1. tetragonal Nb3Ni4 in I4/mmm, +1.5% (110) biaxial strain: SOGGA density of states N(E) averaged over approximately EF ± 0.2 eV 0.700 states/eV per atom
2. monoclinic BaSr3Pt4Te4 in C2/m, uniaxial strain ε = -1% along [010]: DFT-PBEsol strain-induced change in total energy 0.647 meV/atom, uniaxial stress (tension positive) -0.833 GPa
3. triclinic KAuS2O8 in P-1: MACE-MPA-0 (machine-learned potential) V/N 16.1 Å³ per atom [experimental value: KAuS2O8 (C2/c): volume = 13.87 Å³/atom (diffraction)]
4. FrLiHgTe2 in I-4m2: PET-MAD-S 1.6 (machine-learned potential) (remark: without LO-TO splitting) maximum zone-center phonon frequency (no LO-TO splitting) 264 cm-1
5. KBa2O6Br in R-3: MACE-MPA-0 (machine-learned potential) (remark: doubtful) G_Hill 36.27 GPa, Hill-averaged Young's modulus 93.21 GPa, ν (Hill average) 0.285, vL (polycrystal) 4.788 km s⁻¹, S-wave velocity of the polycrystalline material 2.625 km s⁻¹, Debye temperature from elastic constants 349.9 K
6. tetragonal Ba4CuAuBi2 in P4/mmm: PET-OMat-S (machine-learned potential) softest optical mode frequency at q = 0 (negative if unstable) 29.11 cm-1
7. trigonal ZrSi4C5 in P3m1: DFT-r2SCAN average electron effective mass 0.70 mₑ
8. naphthalene (C10H8), P = 1 GPa: B3PW91 theoretical band-gap energy 4.16 eV [experimental value: C10H8 (P21/c) at ambient pressure: optical gap = 3.9 eV (lowest singlet exciton)]
9. trigonal Ga3AlSe3S in P3m1, P = 4.5 GPa: rev-vdW-DF2 theoretical band-gap energy 0.71 eV
10. orthorhombic CaIrNi in Imma: HISS V/N 16.3 Å³ per atom
11. α-PbO2-type GeO2 in Pbcn: GW (G0W0@r2SCAN) theoretical band-gap energy 4.61 eV [experimental value: GeO2 (rutile, P42/mnm): optical gap = 5.35 eV (direct-allowed transition)]
12. 1T-HfTe2 in P-3m1, uniaxial strain ε = +0.8% along [11-20]: OFR2 density of states N(E) averaged over approximately EF ± 0.2 eV 0.194 states/eV per atom, ⟨vF⟩ 3.558 10⁵ m/s
13. orthorhombic ordered Sc0.25Al0.75N in Amm2, C2 ordering: PET-MAD-S 1.6 (machine-learned potential) total energy with respect to the Amm2-ordered phase 0.188 meV/atom
14. orthorhombic HgSnSeTe in Amm2: vdW-DF3-opt2 density of states N(E) averaged over approximately EF ± 0.2 eV 0.374 states/eV per atom, ⟨vF⟩ 9.634 10⁵ m/s
15. Heusler GdAg2In, sheared by +4.5% between the [110] and [001] axes: DFT-PBEsol density of states N(E) averaged over approximately EF ± 0.2 eV 0.417 states/eV per atom, ⟨vF⟩ 6.130 10⁵ m/s, spin polarization around the Fermi energy -23.55 %, maximum atom-resolved spin moment 7.013 Bohr magnetons, strain-induced change in total energy 5.727 meV/atom, σ_shear 1.954 GPa
16. rhombohedral Ag8In3Bi in R3m: PET-MAD-S 1.6 (machine-learned potential) E_form 0.05 eV atom⁻¹
17. tetragonal PtNi3 in I4/mmm: optB88-vdW theoretical band-gap energy 0.00 eV
18. tetragonal Sc2Rh4Cu2B in I4/mmm: DFT-PBEsol V/N 13.4 Å³ per atom
19. orthorhombic CsMg2Cd2As3 in Pmmm: DFT-HSE06 theoretical band-gap energy 1.34 eV
20. monoclinic Y2FeCoGe4 in C2, C2 ordering: DFT-PBEsol V/N 17.3 Å³ per atom
21. hexagonal GaBN2 in P-6m2, P = 2 GPa: PBEsol+D3+SOC theoretical band-gap energy 1.29 eV
22. monoclinic W4S6TeSe in Pm: r2SCAN+D3(BJ) E_form -0.79 eV atom⁻¹
23. cubic Co7Sn in Fm-3m: DFT-PBEsol E_form 0.11 eV atom⁻¹
24. Si in C2/m: GFN1-xTB (tight binding) softest optical mode frequency at q = 0 (negative if unstable) 88.60 cm-1